DFT results

hexagonal Ti-Cu-Pt compound TiCuPt (P63/mmc, #194)
functional: r²SCAN
enthalpy of formation: -0.6 eV per atom

InAl2 (I4/mmm)
functional: AM05
mean density of states in a window of roughly ±0.2 eV centred on EF: 0.440 states/eV per atom

LaAu2AgAl2 (P-3m1)
functional: GGA-PBEsol
remark: without LO-TO splitting
ω_max(Γ): 271 1/cm

PbMg3Se2Te2 (Amm2)
functional: r²SCAN
lowest zone-center optical phonon frequency (negative if imaginary): 28.49 1/cm
mean electronic dielectric constant ε∞: 6.160
long-wavelength index of refraction (isotropic average): 2.482

Mg4SSe2Te (R3m)
functional: r²SCAN
direction-averaged hole mass mh (harmonic mean): 0.516 m₀

Ni3Zn (Pm-3m)
functional: HSE
mean density of states in a window of roughly ±0.2 eV centred on EF: 0.422 states/eV per atom
spin polarization near the Fermi level: -58.22 %
max. atomic spin moment ms: 0.593 μB

YNiSi2 (Amm2)
functional: LAK
mean density of states in a window of roughly ±0.2 eV centred on EF: 0.451 states/eV per atom
average electron speed at the Fermi level: 3.727 10⁵ m/s

orthorhombic Zr-Zn-Ga compound Zr2Zn3Ga (Pmm2, #25)
functional: MACE-MPA-0 (machine-learned potential)
compression modulus: 97 GPa

rhombohedral KNbO3 (R3m), +2% biaxial strain in the (11-20) plane
functional: r²SCAN
V/N: 13 Å³ per atom
lab value: unstrained KNbO3 (P4mm): volume = 12.98 Å³/atom (diffraction)

rhombohedral BiRbSTe (R3m, #160)
functional: HSE
calculated band gap: 2.0 eV

monoclinic ScYNa2Se3S (Pm, #6)
functional: GGA-PBEsol
remark: doubtful
average electron effective mass: 0.59 m₀

rhombohedral NiCN2 (R-3m, #166), (0001)-plane biaxial strain: -4.5%, cell clamped out of plane
functional: GGA-PBEsol
remark: doubtful: two programs disagree under PBEsol
calculated band gap: 0.0 eV

tetragonal Cu-Ni-In compound Cu2NiIn (P4/mmm, #123)
functional: r²SCAN
density: 9.348 g/cc
mean distance to the closest neighbouring atom: 2.619 Å
a: 3.704 Å
c-axis lattice parameter: 3.893 Å
average of the 12 shortest interatomic distances from the In site: 2.664 Å

tetragonal Ca-Zr-Ag compound CaZr2Ag2 (I4/mmm, #139), at the lattice parameters of CaZr2Pt2
functional: rev-vdW-DF2
calculated band gap: 0.0 eV

tetragonal Nb-Ru compound Nb2Ru (I4/mmm, #139)
functional: PBEsol+DMFT
maximum long-time d-shell magnetic moment in the paramagnetic phase: 0.134 μB
max. instantaneous d moment: 1.728 μB
quasiparticle mass renormalization: 1.154

rhombohedral Cd3MgSeS3 (R3m, #160)
functional: LDA
average electron effective mass: 0.14 m₀

tetragonal AlAgSiSe4 (I-4, #82)
functional: optB86b-vdW
calculated min. direct gap: 2.119 eV

tetragonal ordered Ga0.2Al0.8P (I-4, #82), biaxial ε∥ = -0.5%, (110) plane
functional: PBEsol+SOC
calculated min. direct gap: 1.909 eV

orthorhombic Sc-Pd-Cu-Al compound Sc2PdCuAl4 (Amm2, #38)
functional: GGA-PBEsol
elastic Debye temperature θD: 491.6 K

cubic cesium potassium gold fluoride (Cs2KAuF6) (Fm-3m, #225)
functional: GGA-PBEsol
V/N: 20 Å³ per atom

monoclinic ordered GaI0.5Br0.5 (C2/m, #12)
functional: rVV10
compression modulus: 17 GPa

monoclinic Ge2STeSe2 (Cm, #8)
functional: r2SCAN+D3(BJ)
average electron effective mass: 0.49 m₀

γ-Ca2SiO4
functional: HSE
calculated band gap: 5.9 eV

monoclinic lead chloride (PbCl4) (C2/c, #15), at 4.5 GPa
functional: DD-r2SCANH
calculated band gap: 3.2 eV